Computed values

According to SevenNet-0 (machine-learned potential), Hg5ZnS2Te4 in P3m1 has a ΔEf of -0.21 eV atom⁻¹.
According to HSE, Na2Sr2ZnHgBi2 in P-4m2 ((2,2) superlattice) has a ΔEf of -0.57 eV atom⁻¹.
Measurements on TiCo2Sn (Fm-3m) find a formation enthalpy of -154 kJ/mol, or -0.398 eV/atom (powder, 298 K, high-temperature direct synthesis calorimetry). At the WC level, Heusler TiCo2Sn in Fm-3m (remark: doubtful: it includes the strain energy of another functional's geometry) shows a ΔEf of -0.43 eV atom⁻¹.
As measured, IrAl (Pm-3m) has a formation enthalpy of -185 kJ/mol (give or take 0.018, by direct synthesis calorimetry). At the r²SCAN level, B2 IrAl in Pm-3m shows a ΔEf of -1.06 eV atom⁻¹.
At the BEEF-vdW level, NbMoS4 in R3m ((1,1) superlattice) shows a ΔEf of -0.98 eV atom⁻¹.
Experiment gives TiPd3 (P63/mmc) a formation enthalpy of -260 kJ/mol (powder, direct synthesis calorimetry). According to RPA@r2SCAN, L12 TiPd3 in Pm-3m has a ΔEf of -0.67 eV atom⁻¹.
At the MACE-MPA-0 (machine-learned potential) level, CaCo2Ga2 in Fddd shows a ΔEf of -0.25 eV atom⁻¹.
At the PET-MAD-S 1.6 (machine-learned potential) level, Sr2AgHgBi2 in P3m1 (1 + 1 superlattice) shows a ΔEf of -0.68 eV atom⁻¹.